DFT results

formula & symmetry & case & method & remark & result & expt. \\
\hline
AuRhGeS4 & No. 74 & -2.25% biaxial (100) strain at constant perpendicular cell length & r2SCAN meta-GGA & - & mean in-plane stress, positive in tension -6.146 GPa & - \\
Mo2FeB2 & P4/mbm & +1.6% biaxial strain in the (110) plane & mBEEF & - & density of states within about 0.2 eV of the Fermi level 0.463 states/eV per atom; spin polarisation near the Fermi level 8.20 %; largest spin moment on one atom 2.116 μB & - \\
ordered Ga0.5Al0.5P & No. 156 & +2% biaxial (0001) strain at constant perpendicular cell length & GGA-PBEsol & - & mean electron mass 0.14 m_e & - \\
Cd3Sn3S4Se2 & No. 12 & - & HSE06 hybrid DFT & - & energy of formation -0.46 eV/atom & - \\
BaMg2Ni3 & No. 123 & - & PET-OMat-S (machine-learned potential) & without LO-TO splitting & top optical phonon 304 cm-1 & - \\
ZrMo3Se2Te6 & No. 156 & - & BEEF-vdW & - & volume 26.8 Å³/atom & - \\
ZrTeS2 & No. 6 & - & HSE06+D3(BJ) & doubtful & calculated band gap 0.45 eV & - \\
LiNO3 & No. 167 & uniaxial strain ∥ [1-100]: +1.5% & GGA-PBEsol & - & lowest optical phonon at the zone centre (negative if imaginary) 126.8 cm⁻¹; mean electronic relative permittivity 2.703; long-wavelength refractive index (mean over directions) 1.644 & unstrained LiNO3 (R-3c): refractive index 1.435 (at 589 nm, along c) \\
ordered W0.125Mo0.875 & No. 225 & - & EAM (force field) & doubtful: the cell is unstable against strain in DFT & bulk modulus 135 GPa & - \\
C6H2Cl2O4 & No. 14 & - & rVV10 & - & lattice constant a 7.520 Å; lattice constant b 5.514 Å; lattice constant c 9.833 Å; density 2.048 g/cm³; mean distance to the nearest neighbour 1.273 Å; β of the conventional cell 123.8 ° & a = 7.534 Å (single crystal, 100 K, single-crystal X-ray diffraction, on the paper's own axes) \\
ScSbSe3 & P21/m & - & vdW-DF3-opt2 & - & hole mass (harmonic mean over directions) 0.682 m_e & - \\
MgAg2F8 & No. 97 & - & r2SCAN meta-GGA & - & volume 12.7 Å³/atom & - \\
SrMg3PbN4 & No. 8 & - & r2SCAN meta-GGA & - & shortest distance from N to its first shell of neighbours 2.039 Å; longest distance from N to its first shell of neighbours 2.336 Å & - \\
Cd2Pb3S3Se2 & No. 44 & - & GW (G₀W₀@r2SCAN) & - & calculated smallest direct gap 1.493 eV & - \\
Ti3Fe2Pt & No. 123 & - & OFR2 & - & volume 13.4 Å³/atom & - \\
BaP2O6 & No. 15 & - & N12 & doubtful: it includes the strain energy of another functional's geometry & energy of formation -2.48 eV/atom & - \\
NaSrPbNbO6 & No. 216 & - & HSE06 hybrid DFT & - & calculated band gap 3.47 eV & - \\
ZrPt2Se6 & C2/m & +2.4% biaxial strain in the (001) plane & GW (G₀W₀@HSE06) & - & calculated smallest direct gap 1.344 eV & - \\
PbTi3O7 & No. 11 & uniaxial strain ∥ [100]: -2% & GFN1-xTB (tight binding) & - & calculated band gap 1.48 eV & - \\
HfZrSn2S8 & P2/m & +4.5% shear strain between [100] and [010] & HSE06+D3 & - & calculated smallest direct gap 1.691 eV; energy relative to the unstrained cell 5.984 meV/atom; shear stress 1.820 GPa & - \\
TiNiC2 & No. 129 & - & HSE06 hybrid DFT & - & calculated band gap 0.00 eV & - \\
Ag4SiCO6 & No. 6 & - & r2SCAN meta-GGA & - & lattice constant a 2.961 Å; lattice constant b 10.23 Å; lattice constant c 4.973 Å; density 6.261 g/cm³; mean distance to the nearest neighbour 1.715 Å; β of the conventional cell 92.50 ° & - \\
ordered Pb2CdO2Br0.5Cl1.5 & No. 1 & +1.5% biaxial (010) strain at constant perpendicular cell length & rVV10 & - & mean electron mass 0.51 m_e & - \\
ZrSn2S4Se2 & C2/m & - & rev-vdW-DF2 & - & volume 24.0 Å³/atom & - \\